Computed values

compound & symmetry & experiment & method & remark & mean atomic volume [A^3/atom] \\
\hline
monoclinic Mg₂SbAsTe₄Br₂ & Cm, #8 & - & MACE-MPA-0 (machine-learned potential) & - & 33 \\
Mn3Fe3Co & R3m & - & PET-OMat-S (machine-learned potential) & not the ground state & 11 \\
orthorhombic IrZrSi & Pnma, #62 & - & SevenNet-0 (machine-learned potential) & - & 16 \\
monoclinic CrTiHf₂C₄ & C2/m, #12 & - & MACE-MPA-0 (machine-learned potential) & - & 11 \\
tetragonal Ni₂Sc₃Mg & P4/mmm, #123 & - & PBEsol & - & 18 \\
tetragonal H₄NI & P4/nmm, #129 & - & vdW-DF2 & - & 15 \\
tetragonal FeMnCaGe₂ & I4̄m2, #119 & - & PET-OMat-S (machine-learned potential) & - & 17 \\
orthorhombic ReMoS₂Te₂ & Imm2, #44 & - & r2SCAN & - & 22 \\
tetragonal Ga₂Zn₂Y & I4/mmm, #139 & - & r2SCAN & - & 18 \\
rhombohedral PdPt₃Se₈ & R3̄m, #166 & - & rVV10 & - & 23 \\
orthorhombic CuAgLa₂ & Pmn2₁, #31 & - & r2SCAN & - & 27 \\
TiPd2Zn3 & P4mm & - & r2SCAN & - & 15 \\
L21 AlNi₂Ta & - & - & r2SCAN & - & 13 \\
tetragonal Ga₃Co₂Mn & P4/mmm, #123 & - & PET-OMat-S (machine-learned potential) & - & 12 \\
rutile (titania) & - & volume = 10.39 Å³/atom (diffraction) & PBEsol & - & 10 \\
triclinic PtNiRh₃Ir₂ & P1̄, #2 & - & PBEsol & - & 13 \\